Computed values

Crystal & Space group & Case & experiment & Theory & Remark & Result \\
\hline
HfSn3O8 & P2/m & - & - & GGA-PBEsol & - & unit cell dimension a 4.791 Å; cell parameter along the b axis 3.206 Å; lattice parameter c 9.577 Å \\
SnSiO4 & Cmmm & (010) surface, 12.8 Å film & - & PW91 & doubtful: it includes the strain energy of another functional's geometry & surface formation energy 1.05 J m⁻² \\
Pb2Si4C5Ge & No. 6 & - & - & PET-MAD-S 1.6 (machine-learned potential) & - & compression modulus 135 GPa \\
Hf2Sn2Se3S5 & No. 1 & - & - & HSE06 hybrid DFT & - & calculated maximum bandgap in the neighbourhood of the Fermi energy 1.470 eV; calculated energy gap between occupied and unoccupied states 1.470 eV \\
BiSbSe2Te & No. 160 & ultrathin sheet, 1 layer & - & GGA-PBEsol & - & VBM depth below vacuum 5.61 eV \\
ordered In0.25Al0.75 & No. 47 & - & - & DFT-LDA & doubtful: it includes the strain energy of another functional's geometry & formation energy per atom 0.13 eV/atom \\
RuCoZnGe & F-43m & - & - & GGA-PBEsol & - & formation energy per atom -0.18 eV/atom \\
(10-10) VN surface & No. 194 & 7.1 Å film & - & GGA-PBE & - & surface formation energy 2.06 J m⁻² \\
MgGeN2 & No. 156 & neutral Mg-site vacancy, 36-atom cell & - & PBE+D3(BJ) & - & M_tot per cell 2 μ_B; largest on-site spin moment 0.561 μ_B \\
Bi2PCl2I & No. 31 & ultrathin sheet, 1 layer & - & PBE+D3(BJ) & - & average distance from each atom to its closest neighbor 2.743 Å; thickness d from the bottommost to the topmost atom 8.606 Å; unit cell dimension a 4.099 Å; cell parameter along the b axis 8.179 Å \\
ZrTi3S7O & No. 8 & - & - & r2SCAN meta-GGA & doubtful: it includes the strain energy of another functional's geometry & formation energy per atom -1.63 eV/atom \\
tetragonal BiOI & - & ultrathin sheet, 1 layer & - & LAK & - & VBM depth below vacuum 6.57 eV \\
(101) β-Sn surface & - & 11.3 Å film & - & GGA-PBEsol & - & mean density of states in a window of roughly ±0.2 eV centred on EF 0.471 states/eV per atom \\
ScCd3 & No. 194 & neutral interstitial Cd, 24-atom cell, Cd-rich & - & DFT-LDA & doubtful: it includes the strain energy of another functional's geometry & formation energy E_f 1.42 eV \\
PtS2 & No. 164 & substitutional Cl impurity at the S site, under -0.8% of biaxial strain in the (0001) plane, 1 in 18 & - & GGA-PBEsol & doubtful & M_tot per cell 0.001 μ_B; largest on-site spin moment 0.000 μ_B \\
WMoP2As2 & No. 8 & neutral As on the W site, 36-atom cell & - & GGA-PBEsol & - & mean outward relaxation of the nearest neighbours around the defect 0.085 Å; max. displacement of host atoms 0.212 Å \\
(11-20) CdSiCS surface & No. 156 & 8.3 Å film & - & GGA-PBEsol & - & surface formation energy 0.51 J m⁻² \\
cubic BaCl2 & Fm-3m & (110) surface, 12.9 Å film & - & HSEsol & - & calculated bandgap 5.90 eV \\
(100) Ru3Ga surface & No. 139 & 7.4 Å film & - & DFT-LDA & - & mean density of states in a window of roughly ±0.2 eV centred on EF 1.437 states/eV per atom \\
(11-20) wurtzite BN surface & - & 7.6 Å film & BN (hexagonal (layered), P63/mmc): smallest direct gap = 6.42 eV (film, 300 K, photocurrent excitation spectroscopy) & HSE06 hybrid DFT & - & calculated Eg^dir 5.690 eV \\
In3NPSb & No. 156 & - & - & GGA-PBEsol & - & elastic tensor component C33 122.0 GPa; elastic tensor component C44 18.21 GPa; polycrystalline Poisson's ratio ν (Hill average) 0.342; longitudinal sound speed in the polycrystalline material 3.983 km/s; transverse elastic wave velocity in the polycrystal 1.951 km/s; elastic Debye temperature θD 224.7 K \\
B4N2AsP & No. 1 & - & - & r2SCAN+D3(BJ) & - & mean density of states in a window of roughly ±0.4 eV centred on EF 0.111 states/eV per atom; formation energy referenced to the Cm phases of B2NP and B2NAs 6.357 meV per atom \\
Ti2Co4AgAl & Cmmm & (100) surface, 6.0 Å film & - & GGA-PBEsol & - & average distance from each atom to its closest neighbor 2.406 Å; film thickness measured between the outermost atomic centers 5.146 Å; minimum distance between any two atoms 2.323 Å \\
willemite-II Si3N4 & - & neutral Si-site vacancy, 28-atom cell & - & GGA-PBE & - & M_tot per cell 4 μ_B; largest on-site spin moment 0.427 μ_B \\
SnPbSi3Ge5 & P1 & - & - & GFN1-xTB (tight binding) & - & ω_max(Γ) of the simulation cell 334.1 cm⁻¹ \\
hcp In & No. 194 & substitutional vanadium dopant, 1 in 36 & - & GGA-PBE & - & mean density of states in a window of roughly ±0.4 eV centred on EF 0.541 states/eV per atom; spin polarization ratio near the Fermi energy 7.95 %; M_tot per cell 3.377 μ_B; largest on-site spin moment 2.974 μ_B \\
Ba2TiPbO6 & No. 99 & - & - & r2SCAN meta-GGA & - & formation energy per atom -2.66 eV/atom \\
GaAlPSb & R3m & (11-20) surface, 6.2 Å film & - & HSE06@PBE & - & calculated bandgap 0.70 eV \\
spinel CdCr2S4 & No. 227 & - & density = 4.259 g/cm³ (spinel, theoretical density of fully dense material), a = 10.243 Å (spinel) & GGA-PBE & - & ρ 4.172 g/cm^3; average distance from each atom to its closest neighbor 2.437 Å; unit cell dimension a 10.31 Å; avg. distance from Cd to its 4 NNs 2.522 Å \\
(11-20) PbZnS2 surface & No. 160 & 5.8 Å film & - & r2SCAN meta-GGA & - & average distance from each atom to its closest neighbor 2.396 Å; film thickness measured between the outermost atomic centers 4.259 Å; minimum distance between any two atoms 2.247 Å \\
ordered In0.8Al0.2Sb & No. 160 & - & - & GGA-PBEsol & - & compression modulus 44 GPa \\
HfTiO4 & P21 & - & HfTiO4 (orthorhombic alpha-PbO2 type, disordered, Pbcn): formation enthalpy = -2034 kJ/mol (powder, 298 K, oxide-melt solution calorimetry with tabulated oxide enthalpies) & GGA-PBEsol & - & formation energy per atom -3.30 eV/atom \\